{"formula": "AlSnN2H", "sg": "P-6m2", "case": "neutral H vacancy, 30-atom cell", "xc": "GGA-PBEsol", "remark": "doubtful: the moment doesn't fit the electron count, so bands are partly filled on this k-mesh", "net μ_spin per cell [μB]": 0.614, "max. atomic spin moment ms [μB]": 0.019}
{"formula": "(1 1 0) cubic Li₃Cd surface", "sg": "Fm3̄m", "case": "7.0 Å thick layer", "xc": "PBE+D3", "workfunction [eV]": 3.26}
{"formula": "monoclinic ordered BiSbSe₀.₅S₀.₅Te₂", "sg": "Cm", "xc": "r²SCAN", "Se–neighbour distance averaged over the 3 closest atoms [angstrom]": 3.002, "S–neighbour distance averaged over the 3 closest atoms [angstrom]": 2.743}
{"formula": "hexagonal ordered AlSe₀.₅S₀.₅", "sg": "P6₃mc", "case": "2D sheet, 2-layer slab", "xc": "PBE+D3(BJ)", "remark": "doubtful", "EA [eV]": 4.07}
{"formula": "fergusonite YNbO₄", "sg": "C2/c", "xc": "GGA-PBEsol", "atomic volume [A^3/atom]": 12.1, "experiment": "volume = 12.36 Å³/atom (diffraction)"}
{"formula": "tetragonal ZrTaC₂", "sg": "P4/mmm", "xc": "GGA-PBE", "a [angstrom]": 3.242, "c [angstrom]": 4.579}
{"formula": "baddeleyite (ZrO₂)", "case": "(0 0 1) facet, 10.4 Å thick layer", "xc": "LAK", "valence band maximum below the vacuum level [eV]": 7.42}
{"formula": "galena (PbS)", "sg": "Fm3̄m", "case": "neutral S self-interstitial (Sᵢ), supercell of 32 atoms, under lead-rich conditions", "xc": "MACE-MPA-0 (machine-learned potential)", "energy of formation [eV]": 2.62}
{"formula": "(0 1 0) monoclinic HfMoAs₄ surface", "sg": "Cm", "case": "10.1 Å thick layer", "xc": "r²SCAN", "workfunction [eV]": 4.51}
{"formula": "rhombohedral ordered NaCl₀.₅Br₀.₅", "sg": "R3̄m", "xc": "DFT-LDA", "ΔHf [eV per atom]": -1.88}
{"formula": "LiAlSi", "sg": "P4/nmm", "case": "(001) surface, 13.2 Å film", "xc": "RPBE+D3", "E_surf [J m⁻²]": 0.58}
{"formula": "GaAl₂Sb₃", "case": "film, in (112̄0) orientation,, ≈9-Å-thick layer, film plane {110} in the underlying cubic frame, outermost Sb exchanged for Bi", "xc": "GGA-PBE", "valence band maximum below the vacuum level [eV]": 4.31}
{"formula": "monoclinic ordered In₀.₅Al₀.₂₅Ga₀.₂₅As₀.₇₅Sb₀.₂₅", "sg": "Pm", "case": "neutral In on the As site (In_As) (next to 2 Al, 1 Ga and 1 In), 32-atom supercell, referenced to the pure elements", "xc": "GGA-PBEsol", "energy of formation [eV]": 2.27}
{"formula": "(1 1 1) cubic Ag surface", "sg": "Fm3̄m", "case": "12.0 Å thick layer", "xc": "EAM (force field)", "E_surf [J m⁻²]": 0.91, "experiment": "Ag (Fm-3m): mean surface energy = 1.14 J/m² (crystal-vapour)"}
{"formula": "rhombohedral ordered Ge₀.₁₂₅Si₀.₈₇₅", "sg": "R3m", "case": "Co-for-Si substitution (Co_Si) (site 7 of 7), 1 out of 28", "xc": "GGA-PBE", "remark": "doubtful: the moment doesn't fit the electron count, so bands are partly filled on this k-mesh", "net μ_spin per cell [μB]": 0.814, "max. atomic spin moment ms [μB]": 0.492}
{"formula": "trigonal TiSnS₃Se", "sg": "P3m1", "case": "neutral Se on the Ti site (Se_Ti), 24-atom supercell, referenced to the pure elements", "xc": "LAK", "remark": "doubtful: it includes the strain energy of another functional's geometry", "energy of formation [eV]": 5.67}
{"formula": "(1 0 1) tetragonal Ce₂O₂Te surface", "sg": "I4/mmm", "case": "3.9 Å thick layer", "xc": "PBE+D3(BJ)", "average DOS within approximately ±0.2 eV of the Fermi level [states/eV per atom]": 2.511, "spin polarization around the Fermi energy [%]": 99.93, "max. atomic spin moment ms [μB]": 0.930}
{"formula": "(0 1 0) monoclinic Tl₃AsSe₂S surface", "sg": "Cm", "case": "14.4 Å thick layer", "xc": "HSE06@PBE", "valence band maximum below the vacuum level [eV]": 5.03}
{"formula": "monoclinic Ta₅NbN₆", "sg": "Pm", "case": "vanadium-for-Ta substitution (site 1 of 5), 1 out of 10", "xc": "r²SCAN", "a [angstrom]": 5.184, "cell length b [angstrom]": 2.901, "c [angstrom]": 8.977, "average distance from the impurity site to the 3 nearest atoms [angstrom]": 1.958, "volume change per atom [%]": -1.178}
{"formula": "fluorite-type CoSi2", "sg": "Fm-3m", "xc": "GGA-PBE", "a [angstrom]": 5.358, "density ρ [g/cm3]": 4.971, "average distance from each atom to its closest neighbor [angstrom]": 2.320, "closest atom–atom distance [angstrom]": 2.320, "experiment": "a = 5.356 Å (CaF2 structure, 298 K), density = 4.95 g/cm³ (cubic)"}
{"formula": "trigonal Al₂Co", "sg": "P3̄m1", "xc": "AM05", "net magnetization [μB/atom]": 0.09}
{"formula": "(1 1 0) tetragonal Hf₅C₂N₃ surface", "sg": "I4/mmm", "case": "9.1 Å thick layer", "xc": "GGA-PBE", "workfunction [eV]": 2.72}
{"formula": "(0 0 1) tetragonal ordered Hf₀.₅Zr₀.₅O₂ surface", "sg": "P4̄2₁m", "case": "6.4 Å thick layer", "xc": "HSE06@PBE", "valence band maximum below the vacuum level [eV]": 7.54}
{"formula": "cubic ordered Sc₀.₇₅Al₀.₂₅N", "sg": "Pm3̄m", "xc": "GGA-PBEsol", "a [angstrom]": 4.389}